Simulation summary

orthorhombic La3P2Te [Immm] by PBEsol → atomic volume 28.6 Å^3/atom
orthorhombic GaInNAs [Pmn2_1] by r²SCAN+SOC → atomic volume 18.7 Å^3/atom
CrSi2 [Fddd] by GAM → atomic volume 11.0 Å^3/atom; vs observed: CrSi2 (P6422): volume = 12.02 Å³/atom (diffraction)
monoclinic Zn2ScPd2 [C2/m] by BEEF-vdW → atomic volume 16.5 Å^3/atom
orthorhombic W3Ag [Cmmm] by PBEsol → atomic volume 15.9 Å^3/atom
tetragonal CsRbInGaO4 [I-4] by MACE-MPA-0 (machine-learned potential) → atomic volume 19.5 Å^3/atom
cubic NbCo4Ga [F-43m] by PET-OMat-S (machine-learned potential) → atomic volume 12.2 Å^3/atom
monoclinic Cd2Si2BiAs3 [C2] by HSE06 → atomic volume 26.1 Å^3/atom
monoclinic Hf2TaVS4Se4 [C2/m] by HSE06+D3(BJ) → atomic volume 21.0 Å^3/atom
rhombohedral MgCdZn3Te5 [R3m] by PBEsol → atomic volume 30.2 Å^3/atom
MgPtTe [F-43m] by r2SCAN → atomic volume 21.4 Å^3/atom
orthorhombic B5P4Sb [Imm2] by PBEsol → atomic volume 12.6 Å^3/atom
BaMgAsH [P3m1] by PET-OMat-S (machine-learned potential) → atomic volume 22.9 Å^3/atom
monoclinic ZrWSe4 [P2/m] by r²SCAN+rVV10 → atomic volume 22.6 Å^3/atom
monoclinic La6AsP3Se2 [C2] by HSE06 → atomic volume 28.0 Å^3/atom
orthorhombic PtGe2 [Pnnm] by PBEsol → atomic volume 17.4 Å^3/atom; vs observed: volume = 17.39 Å³/atom (diffraction)